First-principles data

MnInGaO4 (space group R3m, rhombohedral)
functional: SevenNet-l3i5 (machine-learned potential)
remark: not the ground state
average volume per atom: 12.6 Å³ per atom

LaGa2 (space group P6/mmm, hexagonal)
functional: PET-MAD-S 1.6 (machine-learned potential)
average volume per atom: 23.7 Å³ per atom
experimental value: volume 23.71 Å³/atom (diffraction)

YZr (space group P-6m2)
functional: PET-MAD-S 1.6 (machine-learned potential)
average volume per atom: 27.4 Å³ per atom

ScPt2In3 (space group R3m)
functional: WC
average volume per atom: 21.7 Å³ per atom

W3MoSe8 (space group Imm2), -0.75% biaxial strain in the (010) plane
functional: GFN1-xTB (tight binding)
average volume per atom: 18.8 Å³ per atom

gallium(III) phosphide (GaP) (space group R-3m, rhombohedral), under biaxial strain of -1% in the (11-20) plane
functional: AM05
average volume per atom: 20.3 Å³ per atom
experimental value: unstrained GaP (F-43m): volume 20.24 Å³/atom (diffraction)

Cu2MnAlO5 (space group P63/mmc)
functional: PBE+U
average volume per atom: 10.8 Å³ per atom

HZO (HfZrO4) (space group R-3m, rhombohedral), pressure: 6 GPa
functional: DFT-PBEsol
average volume per atom: 10.5 Å³ per atom

GeC7 (space group P-6m2, hexagonal)
functional: PBE+D3(BJ)
average volume per atom: 10.9 Å³ per atom

Li2TaNbO6 (space group R3, rhombohedral), R3-ordered, unlike-pair fraction 12%
functional: DFT-PBE
average volume per atom: 12.5 Å³ per atom

Ga3AlP4 (space group Pmm2, orthorhombic)
functional: DFT-r2SCAN
average volume per atom: 20.3 Å³ per atom

TiPtSi (space group F-43m, cubic)
functional: rVV10
average volume per atom: 17.4 Å³ per atom